{"compound": "YIn3", "space_group": "Pm-3m", "system": "at 10 GPa", "measured": "YIn3 (Pm-3m) at ambient pressure: volume = 24.33 Å³/atom (diffraction)", "method": "r2SCAN+SOC", "mean atomic volume [Å^3/atom]": 22}